According to r2SCAN+rVV10, PbIr₂Se₃ (lead iridium selenide) (space group P2₁) has a G of 73 GPa and a Young's modulus of elasticity of 186 GPa.

According to LDA, Bi₂O₂(SO₄) (space group C2/c) has a mass per unit volume of 8.04 g/cm^3.

According to r2SCAN, Ba₂Ca₃Si₇ (barium calcium silicide) (space group P6̄2m) has an incompressibility of 55 GPa.

According to r2SCAN+D4, Zn2GaSbN4 (space group Pc) has a mass per unit volume of 6.37 g/cm^3 and a decomposition energy ΔE_d (compound minus competing phases) of -1 meV atom⁻¹.

At the r2SCAN level, Th2ZnAl3 (space group P6/mmm) shows a mass per unit volume of 7.29 g/cm^3, a decomposition energy ΔE_d (compound minus competing phases) of -18 meV atom⁻¹, a cohesive energy per atom of 4.49 eV per atom and a density of states at the Fermi level of 0.46 per eV per atom.

Measurements on EuAgAs (P63/mmc) find a density of 7.76 g/cm³ (Ni2In type, single crystal, X-ray density, X-ray diffraction). According to r2SCAN, EuAgAs (europium silver arsenide) (space group P6₃/mmc) has a mass per unit volume of 7.83 g/cm^3, a decomposition energy ΔE_d (compound minus competing phases) of -11 meV atom⁻¹, a cohesive energy per atom of 3.55 eV per atom and a density of states at the Fermi level of 0.10 per eV per atom.

At the AFQMC on cohesion (against r2SCAN) level, SbTeCl (space group P3m1) shows a cohesive energy correction ΔE_coh from AFQMC of 0.12 eV per atom.

Experiment gives LiCoO2 (R-3m) a formation enthalpy of -679.6 kJ/mol (powder, 300 K). At the r2SCAN+U level, lithium cobalt oxide (space group Cccm) shows an E_f of -1.62 eV per atom.

According to r2SCAN, Y₂Pt₅Au intermetallic (space group Pbam) has a mass per unit volume of 16.01 g/cm^3, a decomposition energy ΔE_d (compound minus competing phases) of -22 meV atom⁻¹, a cohesive energy per atom of 6.04 eV per atom and a density of states at the Fermi level of 0.40 per eV per atom.

At the r2SCAN+U+rVV10 level, FeRuCl6 (space group P312) shows a V/N of 22.6 A^3/atom.

According to r2SCAN+U, Pr8Mn7GeO24 (space group P-1) (remark: 4f moments left out) has a maximum local magnetic moment of 3.94 Bohr magnetons, a saturation magnetization of 0.70 T, an abs(P(E_F)) of 100 % and an energy gain of the FM state over the most stable alternative spin configuration of 22 meV per magnetic atom.

When Sr3Ti2O7 (I4/mmm) is measured, the volume is 12.92 Å³/atom (diffraction). According to r2SCAN, Ruddlesden–Popper Sr₃Ti₂O₇ has a V/N of 12.9 A^3/atom.

According to r2SCAN+U, Fe₂O(AsO₄) (space group C2/c) has a maximum altermagnetic spin splitting of 0.42 eV and an average altermagnetic (AM) splitting of opposite-spin bands of 0.089 eV.

According to r2SCAN, LuFe2B2 (space group I4/mmm) has a V/N of 11.0 A^3/atom.

At the r2SCAN level, RbMgMnSb₂ (rubidium magnesium manganese antimonide) (space group P4₂22) shows a V/N of 31.7 A^3/atom.

According to r2SCAN, Fe₂VF₆ (iron vanadium fluoride) (space group P4₂/mnm) has an E_f of -2.59 eV per atom.

Experimentally, AgIO3 (Pca21) has a band gap of 3.4 eV (approximate value). At the r2SCAN level, silver iodate (space group P2₁/c) shows a theoretical smallest direct band-gap energy E_g,dir of 2.85 eV.

According to r2SCAN, BeB2C4 (space group Cm) has a mass per unit volume of 2.30 g/cm^3 and a cohesive energy per atom of 6.67 eV per atom.

At the HSE06 level, Li9MoTc7O32 (space group Cm) shows a theoretical band gap of 2.01 eV.

At the r2SCAN level, lithium tetrafluoroaluminate (space group Cmcm) shows an E_f of -3.60 eV per atom.

According to r2SCAN, CaAuSn intermetallic (space group Pnma) has a V/N of 23.9 A^3/atom.

According to HSE06, BaTa₂O₅F₂ (space group I4/mmm) has a theoretical band gap of 3.66 eV.

At the r2SCAN+D4 level, BiIrSe3 (space group Pnma) shows a total magnetic moment per atom of 0.00 μ_B/atom.

At the r2SCAN+rVV10 level, Ba₂SnTe₃ (barium tin telluride) (space group Imm2) shows a V/N of 40.3 A^3/atom.

According to r2SCAN+U, manganese tetrafluoride (space group I4₁/a) has a V/N of 12.1 A^3/atom.

At the r2SCAN level, LiLu₂In intermetallic (space group Fm3̄m) shows a total magnetic moment per atom of 0.00 μ_B/atom.

According to r2SCAN+U, CaMn₄O₈ (calcium manganese oxide) (space group C2/m) has a V/N of 13.1 A^3/atom.

According to PBE, α-lithium amide (space group I4̄) has a theoretical smallest direct band-gap energy E_g,dir of 3.40 eV.

At the r2SCAN+rVV10 level, Ca2SeS (space group R-3m) shows a theoretical band gap of 2.49 eV.

In experiments on Cu2ZnSiTe4 (stannite, I-42m), the band gap is 1.47 eV (300 K, direct). According to r2SCAN, Cu₂ZnSiTe₄ (space group Pmn2₁) has a theoretical band gap of 0.66 eV.

In experiments on BaCrF6 (R-3m), the volume is 13.83 Å³/atom (diffraction). At the r2SCAN+U level, BaCrF₆ (barium chromium fluoride) (space group C2/m) shows a V/N of 13.9 A^3/atom.

At the r2SCAN level, Be₂B₂O₅ (space group Ima2) shows a total magnetic moment per atom of 0.00 μ_B/atom.